DFT results

With PBEsol, we obtain for the vanadium aluminum oxide VAlO3 in R32, No. 155 a volume of 9.2 Å³/atom.
With PET-OMat-S (machine-learned potential), we obtain for Cs2NaYCl6 (dicesium sodium yttrium hexachloride) in P4/mmm, No. 123 (at 8 GPa) a volume of 25.7 Å³/atom. When Cs2NaYCl6 (Fm-3m) at ambient pressure is measured, the volume is 30.97 Å³/atom (diffraction).
With PBE, we obtain for the ruthenium palladium germanide RuPdGe2 in Pmn2_1, No. 31 (+1.5% biaxial strain in the (100) plane) a volume of 15.9 Å³/atom.
Calculations on Cd2SSe in Pm (-1.5% uniaxial strain along [100]) with PET-MAD-S 1.6 (machine-learned potential) yield a volume of 26.9 Å³/atom.
With PBE, we obtain for CNZr2 in R-3m, No. 166 a volume of 12.6 Å³/atom.
With PBEsol, we obtain for HO3Ta in R-3c, No. 167 a volume of 8.9 Å³/atom.
Calculations on Br3I3Zr2 in Pm, No. 6 with PBE+D3(BJ) yield a volume of 33.8 Å³/atom.
With PET-OMat-S (machine-learned potential), we obtain for C4Si3Ta in P3m1, No. 156 (+1.6% uniaxial strain along [11-20]) a volume of 11.5 Å³/atom.
With PBEsol, we obtain for SSe2Zn3 in P3m1, No. 156 (+0.5% uniaxial strain along [1-100]) a volume of 21.4 Å³/atom.
Calculations on AsIn3PSb in Cm, No. 8 (+3% uniaxial strain along [100]) with r2SCAN yield a volume of 30.1 Å³/atom.
Calculations on the barium strontium tungsten oxide Ba2SrWO6 in R-3, No. 148 (+1% uniaxial strain along [0001]) with PBEsol yield a volume of 15.7 Å³/atom.
With PW91, we obtain for ZrW2 in Fd-3m (-2.4% biaxial strain in the (001) plane) a volume of 18.3 Å³/atom. As measured, unstrained ZrW2 (Fd-3m) has a volume of 18.51 Å³/atom (diffraction).
With PBEsol, we obtain for the hafnium zirconium niobium silicide Hf2ZrNbSi4 in Pmm2, No. 25 a volume of 16.9 Å³/atom.
Calculations on cinnabar-type mercury(II) telluride with LDA (remark: doubtful: it relaxed to a cell whose proportions differ from the given one's by over 8%) yield a volume of 26.6 Å³/atom. When HgTe (F-43m) is measured, the volume is 34.01 Å³/atom (diffraction).
Calculations on CdO (cadmium monoxide) in F-43m, No. 216 with optB88-vdW+U yield a volume of 16.8 Å³/atom. Experimentally, CdO (Fm-3m) has a volume of 12.94 Å³/atom (diffraction).
Calculations on intermetallic TiTaAl4 in Imma, No. 74 with MACE-MPA-0 (machine-learned potential) yield a volume of 15.9 Å³/atom.